Simulation summary

With PBE, we obtain for K5NBr2 (P4/mmm) (on the lattice of K5NI2) a mean NN distance of 3.241 Å and a ⟨d_NN⟩ (Br site, 9-fold coordination) of 3.865 Å.
Calculations on MnCuTe2 (P-3m1) (shear strain of +1.5% between the [11-20] and [0001] directions) with PBE yield a magnetic moment of 1.00 Bohr magnetons per atom.
With Tersoff (force field), we obtain for GeSi5 (C2/m) (-4.5% [010] uniaxial strain) an atomic volume of 20.0 Å³/atom.
In experiments on IrAl (Pm-3m), the formation enthalpy is -185 kJ/mol, or -0.961 eV per atom (give or take 0.018, by direct synthesis calorimetry). Calculations on IrAl (Pnma) with LAK (remark: doubtful: it includes the strain energy of another functional's geometry) yield a formation energy of -0.74 eV atom⁻¹.